ZrPtGe (space group #189) by HSE06 -> theoretical band gap 0.00 eV
SnPb3F4Br4 (space group #8) by DD-RSH-CAM+SOC -> theoretical band gap 3.46 eV
Ti2NbRhAl4 (space group #47) by PBEsol -> density of states within about 0.2 eV of the Fermi level 0.684 states/eV per atom, shear modulus (Hill average) 63.67 GPa, Young's modulus (Hill average) 166.8 GPa, Poisson's ratio (Hill average) 0.310, longitudinal speed of sound in a polycrystal 6.521 km/s, transverse speed of sound in a polycrystal 3.424 km/s
Ag2Cu3Al2 (space group #12) by PBEsol -> volume 13.7 Å³ per atom
Li3As (lithium arsenide) (space group #225) by PET-OMat-S+D3(BJ) (machine-learned potential) -> volume 13.0 Å³ per atom [experimental value: Li3As (P63/mmc): volume 16.27 Å³/atom (diffraction)]
Ti2NiPtGe2 (space group #115) by vdW-DF-cx (remark: doubtful: it includes the strain energy of another functional's geometry) -> energy of mixing from TiPtGe and TiNiGe in the F-43m structure 19.58 meV/atom
AlB2P3 (space group #156) by HSEsol -> theoretical smallest direct gap 2.211 eV
Ti3AlC (space group #221), +0.75% uniaxial deformation along [110] by SevenNet-l3i5 (machine-learned potential) (remark: without LO-TO splitting) -> top optical phonon 598 cm⁻¹